Computed values

compound, symmetry, system, functional, remark, result, measured
MoIr3, "P6_3/mmc, no. 194", -1.2% isotropic strain within the (11-20) plane, DFT (r2SCAN), -, lattice constant a 5.466 Å; c 4.334 Å; mass density 19.72 g/cm3; avg. NN distance r_NN 2.679 Å; minimum distance from Mo to its nearest neighbors 2.680 Å; distance from Mo to its farthest first-shell neighbor 2.775 Å, "unstrained MoIr3 (MgCd3 type, P63/mmc): a = 5.487, c = 4.385 Å"
MAX-phase V2GaC, -, +1.5% isotropic strain within the (0001) plane, SevenNet-0 (machine-learned potential), -, average volume per atom 12.2 Å^3/atom, -
BSi2As, "I-42d, no. 122", -0.75% isotropic strain within the (001) plane, DFT (PBEsol), -, lowest zone-centre optic mode frequency (negative when imaginary) 142.6 cm-1, -
Ta, Im-3m, -, rMS-RPBEl, -, average volume per atom 17.8 Å^3/atom, volume 18.01 Å³/atom (diffraction)
ZrAl2, P6/mmm, -, rMS-RPBEl, -, average volume per atom 18.2 Å^3/atom, -
CaCuO2, P4/mmm, +2% uniaxial strain along [100], DFT (PBEsol), without LO-TO splitting, maximum zone-center phonon frequency (no LO-TO splitting) 627 cm-1, "CaCuO2 (infinite-layer, P4/mmm): highest zone-centre phonon 573 cm⁻¹ (film, 300 K, infrared reflectivity)"
HP-LaPdSn, -, +4.5% uniaxial strain parallel to [11-20], DFT (r2SCAN), -, lattice constant a 7.735 Å; c 4.147 Å; mass density 8.226 g/cm3; avg. NN distance r_NN 2.953 Å; minimum distance from La to its nearest neighbors 3.115 Å; distance from La to its farthest first-shell neighbor 3.540 Å, -
ZrTa3Si4Te4, I4mm, -, DFT (LDA), -, density of electronic states g(E) within roughly 0.4 eV on either side of the Fermi level 0.400 states/eV per atom, -
AlNbO4, P2/c, -, DFT (LDA), doubtful: it includes the strain energy of another functional's geometry, E_f -3.21 eV atom⁻¹, -
KSnS3, "P-1, no. 2", -4.5% isotropic strain within the (001) plane, hybrid DFT (HSE06), -, calculated E_g (direct) 2.594 eV, -
NbMo2, "P4/mmm, no. 123", -, hybrid DFT (HSE06), doubtful: it includes the strain energy of another functional's geometry, E_f -0.11 eV atom⁻¹, -
Y2Te3, R-3c, -, DFT (r2SCAN), -, "mass density 5.187 g/cm3; avg. NN distance r_NN 3.059 Å; lattice constant a 7.685 Å; c 21.05 Å; ⟨d_NN⟩ (Y site, 6-fold coordination) 3.084 Å", -
In3Ga2P3Sb2, "R3m, no. 160", +2% uniaxial strain parallel to [1-100], hybrid DFT (HSE06), -, strain energy 2.192 meV atom⁻¹; uniaxial normal stress (compression negative) 1.353 GPa, -
TaNi6In, "P4/mmm, no. 123", -, hybrid DFT (HSE06), -, density of electronic states g(E) within roughly 0.2 eV on either side of the Fermi level 0.109 states/eV per atom, -
Cd2Y6Ga3Si, I4mm, -, DFT (PBEsol), -, density of electronic states g(E) within roughly 0.4 eV on either side of the Fermi level 0.598 states/eV per atom; G_VRH 28.36 GPa; E_VRH 74.92 GPa; elastic stiffness constant C11 118.8 GPa; elastic stiffness constant C12 26.88 GPa; elastic stiffness constant C13 62.29 GPa, -
dhcp Pd, "P6_3/mmc, no. 194", +1.6% uniaxial strain parallel to [11-20], DFT (PBEsol), without LO-TO splitting, maximum zone-center phonon frequency (no LO-TO splitting) 230 cm-1, -
LaTiIr2Ga, "I-4m2, no. 119", -, hybrid DFT (HSE06), -, E_f -0.88 eV atom⁻¹, -
Ag2ZnGeTe4, "I-4, no. 82", -, PBEsol+U, doubtful: the gap is so narrow that the bands may be crossed or inverted, calculated electronic band gap 0.07 eV, -
CsBrF2, "Pnnm, no. 58", +1% isotropic strain within the (010) plane, DFT (r2SCAN), without LO-TO splitting, maximum zone-center phonon frequency (no LO-TO splitting) 449 cm-1, -
CdZn3SeTe2S, Pm, -, PET-MAD-S 1.6 (machine-learned potential), -, polycrystalline transverse sound velocity 2.055 km/s; Debye characteristic temperature from elastic data 230.3 K, -
thortveitite-type In2Si2O7, -, "ε = -2.4% along [010], all other strain components zero", evGW0@r2SCAN, -, calculated E_g (direct) 5.920 eV, -
delafossite ScCuO2, "R-3m, no. 166", -, DD-PBE0, -, calculated E_g (direct) 3.655 eV, "optical gap 3.88 eV (3-layer polytype, powder, UV-vis absorption spectra)"
GeSi3, "R3m, no. 160", -, DFT (PBEsol), -, lowest zone-centre optic mode frequency (negative when imaginary) 69.23 cm-1, -
In2GaNSb2, "P3m1, no. 156", +3% isotropic strain within the (11-20) plane, DFT (r2SCAN), -, lattice constant a 4.217 Å; c 10.78 Å; mass density 5.737 g/cm3; avg. NN distance r_NN 2.427 Å; minimum distance from Sb to its nearest neighbors 2.600 Å; distance from Sb to its farthest first-shell neighbor 2.955 Å, -
ZnGaNO, "Pmc2_1, no. 26", -, vdW-DF3-opt1, -, average volume per atom 11.7 Å^3/atom, -
MgZr3N, "Pmmm, no. 47", "ε = -3.6% along [100], all other strain components zero", DFT (PBEsol), -, calculated electronic band gap 0.00 eV, -
CaBePH, "P3m1, no. 156", -, HSEsol, -, calculated electronic band gap 1.66 eV, -
Ca2FeCo3Si2P2, "C2, no. 5", -, PET-MAD-S 1.6 (machine-learned potential), without LO-TO splitting, maximum zone-center phonon frequency (no LO-TO splitting) 398 cm-1, -
Zn4SSeTe2, "I-42m, no. 121", -, DFT (r2SCAN), -, conduction-band effective mass 0.14 m0, -
Li2CdI4, Cmmm, -, optB88-vdW, -, average volume per atom 31.2 Å^3/atom, -
MgCd2Sc6In3, "C2/m, no. 12", -, hybrid DFT (HSE06), -, calculated electronic band gap 0.00 eV, -
TaNi2Cu, "I4/mmm, no. 139", at the lattice parameters of HfNi2Cu, DFT (r2SCAN), -, magnetization M 0.00 μ_B/atom, -